Calculated properties

BaIrNiCu (R3m) / DFT (r2SCAN) / N(E) within ~0.2 eV of EF 0.532 states/eV per atom / mean Fermi velocity ⟨vF⟩ 3.059 10⁵ m/s
Ta5Ru (Cmmm), +4.5% uniaxial strain along [100] / hybrid DFT (HSE06) / N(E) within ~0.2 eV of EF 0.617 states/eV per atom / strain-induced change in total energy 19.04 meV atom⁻¹ / uniaxial stress (+ tensile, − compressive) 9.133 GPa
BaRuN (P42/mmc) / DFT (r2SCAN) / N(E) within ~0.2 eV of EF 0.418 states/eV per atom
Cr2Mn3Al (P4/mmm) / revTPSS / N(E) within ~0.2 eV of EF 0.616 states/eV per atom
Co4HfNbSi4 (Cmmm), +1.6% uniaxial strain along [100] / HSE12s / N(E) within ~0.2 eV of EF 0.305 states/eV per atom / strain-induced change in total energy 3.847 meV atom⁻¹ / uniaxial stress (+ tensile, − compressive) 5.923 GPa
La2Au3Ga (Pmm2) / hybrid DFT (HSE06) / N(E) within ~0.2 eV of EF 0.525 states/eV per atom / VRH shear modulus G 26.55 GPa / Hill Young's modulus EH 71.41 GPa / Hill-averaged Poisson ratio 0.345 / polycrystalline P-wave velocity 3.219 km s⁻¹ / aggregate shear-wave velocity VS 1.567 km s⁻¹
LaNiZnGa2 (I-4m2) / LAK / N(E) within ~0.2 eV of EF 0.680 states/eV per atom
LaPtAs (I41md), +1.5% biaxial strain in the (110) plane / hybrid DFT (HSE06) / N(E) within ~0.2 eV of EF 0.330 states/eV per atom / strain-induced change in total energy 5.783 meV atom⁻¹ / mean in-plane stress (negative in compression) 2.669 GPa
HfZr2Au (P4/mmm) / HISS / N(E) within ~0.2 eV of EF 0.481 states/eV per atom / mean Fermi velocity ⟨vF⟩ 3.113 10⁵ m/s
Sc3Cu2Zn3 (P-62m), on the lattice of Sc3Pd2Zn3 / TM / N(E) within ~0.2 eV of EF 0.882 states/eV per atom
Hf4N (Pm-3m), -2.25% uniaxial strain along [001], other dimensions held / revTPSS / N(E) within ~0.2 eV of EF 0.844 states/eV per atom / strain-induced change in total energy 7.491 meV atom⁻¹ / uniaxial stress (+ tensile, − compressive) -6.269 GPa
MgTi2Rh3 (P4/mmm) / HISS / N(E) within ~0.2 eV of EF 0.468 states/eV per atom
NiCu2Al (F-43m), on the lattice of PtCu2Al / r2SCAN+rVV10 / N(E) within ~0.2 eV of EF 0.420 states/eV per atom / mean Fermi velocity ⟨vF⟩ 7.961 10⁵ m/s / largest atomic spin magnetic moment 0.000 μ_B
La3GaO (P4/mmm) / DFT (PBEsol) / N(E) within ~0.2 eV of EF 0.899 states/eV per atom / VRH shear modulus G 21.52 GPa / Hill Young's modulus EH 57.49 GPa / stiffness matrix element C11 84.34 GPa / stiffness matrix element C12 65.05 GPa / stiffness matrix element C13 52.19 GPa
LuCu4In (F-43m), +3.6% biaxial strain in the (001) plane / WC / N(E) within ~0.2 eV of EF 0.124 states/eV per atom / strain-induced change in total energy 23.73 meV atom⁻¹ / mean in-plane stress (negative in compression) 6.698 GPa
RhIr4Al5 (P4/mmm) / hybrid DFT (HSE06) / N(E) within ~0.2 eV of EF 0.144 states/eV per atom
Ta2Pb (Cmcm) / LDA (VWN) / N(E) within ~0.2 eV of EF 0.547 states/eV per atom
tetragonal GeP (I4mm) / r2SCAN+rVV10 / N(E) within ~0.2 eV of EF 0.192 states/eV per atom / mean Fermi velocity ⟨vF⟩ 15.60 10⁵ m/s / orientationally averaged unscreened plasma frequency 8.262 eV / free-carrier plasma energy in the ab plane 9.873 eV / c-axis Drude plasma frequency 3.139 eV / directionally averaged resistivity–mean free path product 11.29 10⁻¹⁶ Ω m²
D03 Fe3Ga / hybrid DFT (HSE06) / N(E) within ~0.2 eV of EF 0.355 states/eV per atom / spin polarization P close to the Fermi level -39.07 % / largest atomic spin magnetic moment 3.211 μ_B [measured: ordered moment 2.5 μB (for Fe)]
CaZn2In (P4/mmm) / vdW-DF-cx / N(E) within ~0.2 eV of EF 0.511 states/eV per atom / VRH shear modulus G 31.25 GPa / Hill Young's modulus EH 77.86 GPa / stiffness matrix element C11 81.90 GPa / stiffness matrix element C12 30.82 GPa / stiffness matrix element C13 39.62 GPa
ZnIr2Sn2 (P-3m1), on the lattice of MgIr2Sn2 / vdW-DF2 / N(E) within ~0.2 eV of EF 0.569 states/eV per atom
Ta2P3 (P-6m2), on the lattice of Mo2P3 / hybrid DFT (HSE06) / N(E) within ~0.2 eV of EF 0.371 states/eV per atom
Ti3Ir2NiGa2Al (Amm2) / DFT (r2SCAN) / N(E) within ~0.2 eV of EF 0.227 states/eV per atom
Hf2GaC (R-3m), -0.75% uniaxial strain along [11-20] / DFT (LDA) / N(E) within ~0.2 eV of EF 0.289 states/eV per atom / mean Fermi velocity ⟨vF⟩ 6.167 10⁵ m/s
Ti2GaS (R3m) / AM05 / N(E) within ~0.2 eV of EF 0.771 states/eV per atom / mean Fermi velocity ⟨vF⟩ 2.552 10⁵ m/s
La2AsTe (R-3m), -1% biaxial strain in the (11-20) plane / DFT (PBEsol) / N(E) within ~0.2 eV of EF 0.436 states/eV per atom / mean Fermi velocity ⟨vF⟩ 5.507 10⁵ m/s / strain-induced change in total energy 2.323 meV atom⁻¹ / mean in-plane stress (negative in compression) -1.252 GPa
B2 YZn (Pm-3m), at 0.5 GPa / DFT (r2SCAN) / N(E) within ~0.2 eV of EF 0.918 states/eV per atom / mean Fermi velocity ⟨vF⟩ 3.750 10⁵ m/s
LaPtZn (P-6m2) / hybrid DFT (HSE06) / N(E) within ~0.2 eV of EF 0.518 states/eV per atom / mean Fermi velocity ⟨vF⟩ 5.723 10⁵ m/s
AgSn3 (P4/mmm) / WC / N(E) within ~0.2 eV of EF 0.450 states/eV per atom / mean Fermi velocity ⟨vF⟩ 10.20 10⁵ m/s
Sc4ZrO4 (I4/m) / DFT (PBEsol) / N(E) within ~0.2 eV of EF 0.452 states/eV per atom / VRH shear modulus G 93.25 GPa / Hill Young's modulus EH 237.2 GPa / stiffness matrix element C11 307.9 GPa / stiffness matrix element C12 91.31 GPa / stiffness matrix element C13 112.8 GPa
V2NP (P63/mmc) / DFT (LDA) / N(E) within ~0.2 eV of EF 0.618 states/eV per atom
Sb2Ga2AlN5 (R3m) / DFT (PBEsol) / N(E) within ~0.2 eV of EF 0.525 states/eV per atom